Calculated properties

Ta2B (ditantalum boride) (#160)
functional: HSE12s
theoretical bandgap energy: 0.0 eV
observed: Ta2B (C16 (Al2Cu type), I4/mcm): band gap 0 eV (a metal, no gap)

HfFeNiSi2 (I-4m2)
functional: PBEsol
theoretical bandgap energy: 0.0 eV

barium calcium molybdenum oxide BaCaMo2O8 (#82)
functional: vdW-DF2
theoretical bandgap energy: 3.4 eV

tetragonal double perovskite Sr2GaSbO6
functional: AM05
theoretical bandgap energy: 1.5 eV
observed: band gap 3.52 eV (powder, 295 K, diffuse reflectance)

Bi2VSbO8 (#82)
functional: mBEEF
theoretical bandgap energy: 2.6 eV

PtS2Cl2 (C2/m), +2.4% uniaxial strain along [010]
functional: vdW-DF-cx
theoretical bandgap energy: 0.7 eV

V-Fe-Cu compound VFe2Cu (#119), lattice fixed to that of VCuPd2
functional: r2SCAN
remark: doubtful
theoretical bandgap energy: 0.0 eV

15R-zinc sulfide, ε_biax = +0.8% in the (0001) plane
functional: HSE06
theoretical bandgap energy: 3.4 eV
observed: unstrained ZnS (phase not stated): band gap 3.68 eV (bulk, approximate value)

MgLaZn2Cd (I-4m2)
functional: HSE06
theoretical bandgap energy: 0.0 eV

CaRu2Sb2 (I4/mmm), on the lattice of LaRu2Sb2
functional: HSEsol
theoretical bandgap energy: 0.0 eV

strontium calcium gold antimonide SrCaAuSb (#216)
functional: DD-r2SCANH
theoretical bandgap energy: 0.8 eV

ordered Cd0.75Zn0.25Te (#160)
functional: r2SCAN+SOC
theoretical bandgap energy: 0.9 eV

AgAlSiS4 (#82)
functional: TPSS
theoretical bandgap energy: 2.7 eV

Na3HF2 (#71), +0.8% strain applied along the [001] axis
functional: N12-SX
theoretical bandgap energy: 5.9 eV

lead cadmium selenide PbCdSe2 (#160)
functional: HISS+SOC
theoretical bandgap energy: 1.2 eV

ordered SnS0.75Se0.25 (#47)
functional: MS-PBEl
theoretical bandgap energy: 0.0 eV
observed: SnS0.75Se0.25 (alloy, orthorhombic, Pnma): smallest direct gap 1.2 eV (film, UV-Vis transmission)